Formula	Space group	System	observed	Theory	Remark	Result
Ag3TaSeTe3	R3m	-	-	DFT (PBEsol)	without LO-TO splitting	highest optical phonon frequency at Γ 295 1/cm
BaYCuTe$_{3}$	Cmcm	-	-	r2SCAN meta-GGA	-	strong-absorption edge at α = 10 × 10⁴ cm⁻¹ 2.462 eV; reflectivity R(λ = 589 nm) 29.65 %; refractive index n (λ = 589 nm) 3.386; optical extinction coefficient at a wavelength of 589 nm 0.119; refractive index n (λ = 193 nm) 1.750; optical extinction coefficient at a wavelength of 193 nm 2.108
Cs2TlCl5	I4mm	-1.5% uniaxial strain along [110]	unstrained Cs2TlCl5 (Pnma): volume 32.49 Å³/atom (diffraction)	HSE06 hybrid DFT	-	mean atomic volume 38.6 Å^3/atom
BaSr$_{2}$Ag$_{4}$	Immm	-	-	r2SCAN meta-GGA	-	lattice parameter a 4.409 angstrom; length of lattice vector b 4.768 angstrom; c 20.58 angstrom; ρ 5.710 g/cm³; average distance from each atom to its closest neighbor 3.056 angstrom